Computed values

ZnSiN2 (R3m), +3% biaxial strain in the (11-20) plane / PBEsol / mean atomic volume: 10.9 Å3/atom
NiAs-type nickel(II) sulfide / PBEsol / elastic stiffness constant C33: 246.1 GPa / elastic stiffness constant C44: 10.95 GPa / unscreened plasma energy averaged over polarisation directions: 4.690 eV / unscreened plasma energy in the basal plane: 4.013 eV / Drude plasma energy ħω_p along the c axis: 5.811 eV / (ρλ)_avg over directions: 10.26 10⁻¹⁶ Ω m²
zinc blende gallium phosphide (F-43m, #216) / PBEsol / theoretical E_gap: 1.46 eV; vs observed: band gap 2.25 eV (p-type)
sphalerite (zinc sulfide) / PBEsol / CBM effective mass: 0.17 m_0; vs observed: electron mass 0.34 m_e (cubic)
Mo2RhAl5 (P4/mmm, #123) / r²SCAN / heat of formation: -0.27 eV/atom
3R-CaSi2 (R-3m), +1.2% uniaxial strain along [1-100] / PBEsol / electron-phonon coupling constant λ: 0.161 / mean free path of electrons at room temperature: 13.55 nm
potassium lanthanum sulfide (R-3m, #166) / PET-OMAD-S (machine-learned potential) / mean atomic volume: 28.3 Å3/atom; vs observed: volume 28.79 Å³/atom (300 K, diffraction)
MgZnSe2 (P3m1, #156) / WC / harmonic mean of the directional hole effective masses: 0.339 m_0
Mg6BiAs3 (Cm, #8) / PET-OMAD-S (machine-learned potential) / incompressibility: 45 GPa
O3-NaRhO2 (R-3m), +2% biaxial strain in the (11-20) plane / PBEsol / longitudinal wave velocity of the polycrystalline aggregate: 5.793 km s⁻¹ / transverse acoustic velocity vT in polycrystalline form: 3.277 km s⁻¹ / elastic Debye temperature θD: 486.7 K
CrPb2 (P6222, #180) / PBEsol / density of electronic states g(E) within roughly 0.2 eV on either side of the Fermi level: 0.623 states/eV per atom / spin polarization near the Fermi level: -3.16 % / maximum site-projected spin moment: 3.787 μB
B2 MgY (Pm-3m), +2.4% uniaxial strain along [110] / CHGNet 0.3.0 (machine-learned potential) (remark: without LO-TO splitting) / highest optical phonon frequency at Γ: 170 cm⁻¹